Calculations on B2 HgCa with HSE12s+SOC yield an elastic constant C44 of 30.09 GPa, a Poisson's ratio (Hill average) of 0.227, a longitudinal speed of sound in a polycrystal of 3.095 km/s, a transverse speed of sound in a polycrystal of 1.839 km/s and an elastic Debye temperature of 201.5 K. With r2SCAN0, we obtain for FeBaS<sub>2</sub>O<sub>8</sub> in P-3m1 (-1.5% strain applied along the [0001] axis) a largest spin moment on one atom of 3.675 μB. With TASK, we obtain for Pt<sub>3</sub>Ti<sub>2</sub> in Cmcm (+1.6% strain applied along the [001] axis) a density of states within about 0.2 eV of the Fermi level of 0.539 states/eV per atom. Calculations on scheelite-type LuVO4 in I41/a (+0.8% uniaxial strain along [100]) with r²SCAN yield a mean electron effective mass of 2.26 m_e. With GGA-PBEsol, we obtain for NbV7B8 in C2 a density of states within about 0.4 eV of the Fermi level of 0.354 states/eV per atom. With DFT-LDA, we obtain for Mn<sub>2</sub>CaP<sub>2</sub> in I4/mmm (spin-polarized, FM) a density of states within about 0.4 eV of the Fermi level of 0.860 states/eV per atom, a spin polarisation near the Fermi level of -21.84 % and a largest spin moment on one atom of 0.863 μB. Experimentally, Mn2CaP2 (P-3m1) has an ordered moment of 4.2 μB (for Mn, give or take 0.5, at a low temperature, by neutron diffraction, on a single crystal). With PET-OMat-S (machine-learned potential), we obtain for SnTl<sub>2</sub>Cl<sub>6</sub> in Fm-3m ((001)-plane biaxial strain: -1.5%) a volume of 29.7 Å³/atom. In the lab, unstrained SnTl2Cl6 (Fm-3m) shows a volume of 27.53 Å³/atom (diffraction). Calculations on SrCsP in P4/nmm with GGA-PBEsol yield a hole mass (harmonic mean over directions) of 0.958 m_e, a shear modulus (Hill average) of 8.85 GPa, a Young's modulus (Hill average) of 23.21 GPa, an elastic constant C11 of 39.51 GPa and an elastic constant C12 of 6.38 GPa. With PET-OMat-S (machine-learned potential), we obtain for Pt2GeSi in P4/nmm an elastic constant C44 of 52.38 GPa and a Poisson's ratio (Hill average) of 0.365. With r2SCAN+D3(BJ), we obtain for C<sub>9</sub>H<sub>5</sub>N in P-1 (external pressure of 1.5 GPa) a lattice constant a of 3.585 Å, a lattice constant b of 8.482 Å, a lattice constant c of 10.05 Å, a density of 1.447 g/cm³, a mean distance to the nearest neighbour of 1.146 Å and a shortest distance from C to its first shell of neighbours of 1.079 Å. With HISS, we obtain for hexagonal Pd<sub>2</sub>Si ((10-10)-plane biaxial strain: -2%) a density of states within about 0.2 eV of the Fermi level of 0.152 states/eV per atom, an energy relative to the unstrained cell of 7.324 meV/atom and a mean in-plane stress, positive in tension of -4.537 GPa. Calculations on Bi<sub>2</sub>ZnNi<sub>9</sub> in P4/mmm (with the lattice vectors of Ni<sub>9</sub>ZnSb<sub>2</sub>) with r²SCAN yield a net magnetic moment of 0.08 μB/atom. With HSE, we obtain for ordered Mg<sub>0.2</sub>Cd<sub>0.8</sub>O in I4/m (+2% strain applied along the [100] axis) a computed smallest direct gap of 2.479 eV, an energy relative to the unstrained cell of 1.966 meV/atom and a uniaxial stress, positive in tension of 2.574 GPa. With GGA-PBEsol, we obtain for CaNiN in P4/mmm a formation energy of -0.73 eV/atom. Calculations on MnN2Se2 in C2/m (spins up-up-down) with HSE yield a largest spin moment on one atom of 3.606 μB. With r²SCAN, we obtain for ScNaTe<sub>2</sub> in P6<sub>3</sub>/mmc a formation energy of -1.40 eV/atom.